{"formula": "Hg5S3Se2", "sg": "R3m", "xc": "PET-OMat-S (machine-learned potential)", "V/N [Å3/atom]": 28.5}
{"formula": "Ag2 Bi1 Cs4 Sb1", "sg": "Amm2, no. 38", "xc": "DFT (PBE)", "V/N [Å3/atom]": 44.9}
{"formula": "BeCo2Si", "sg": "Fm-3m", "xc": "DFT (PBEsol)", "V/N [Å3/atom]": 9.3}
{"formula": "indium(II) telluride (InTe)", "sg": "P6̄m2, no. 187", "xc": "PBE+D3(BJ)", "V/N [Å3/atom]": 34.8, "experimental value": "InTe (Fm-3m): volume = 29.22 Å³/atom (diffraction)"}